First-principles data

## cubic NaTiIr2 [Fm-3m]
DFT (r2SCAN) results
volume: 14.8 Å^3/atom

## triclinic K3Na3(NO2)Br5 [P1]
DFT (r2SCAN) results
volume: 26.4 Å^3/atom

## rhombohedral CuNiF6 [R-3]
r²SCAN+U results
volume: 11.2 Å^3/atom

## cubic Lu2HgS4 [Fd-3m]
DFT (r2SCAN) results
volume: 24.3 Å^3/atom

## tetragonal YInSe [P4/nmm]
r²SCAN+rVV10 results
volume: 25.2 Å^3/atom

## hexagonal NaAuSi [P-6m2]
DFT (r2SCAN) results
volume: 19.4 Å^3/atom

## tetragonal PbHgSiSe4 [I-4]
DFT (PBE) results
volume: 27.8 Å^3/atom

## orthorhombic titanium nitride fluoride (TiNF) [Pbcm]
r²SCAN+rVV10 results
volume: 10.3 Å^3/atom

## B2 TiCo [Pm-3m]
DFT (r2SCAN) results
volume: 13.3 Å^3/atom

## orthorhombic CaCuN [Pnma]
DFT (r2SCAN) results
volume: 14.6 Å^3/atom

## hexagonal GaSiAsS [P-6m2]
r²SCAN+rVV10 results
volume: 22.4 Å^3/atom

## trigonal KCo2O4H [P-3m1]
DFT (r2SCAN) results
volume: 9.2 Å^3/atom

## rhombohedral RbNa4PbSb [R3m]
DFT (r2SCAN) results
volume: 32.6 Å^3/atom

## hexagonal SrAg5 [P6/mmm]
DFT (r2SCAN) results
volume: 21.6 Å^3/atom
expt.: volume = 21.29 Å³/atom (diffraction)

## hexagonal Zr3Te4 [P63/m]
r²SCAN+rVV10 results
volume: 30.0 Å^3/atom

## BaMg2Se3 [Cmc21]
DFT (PBEsol) results
volume: 30.9 Å^3/atom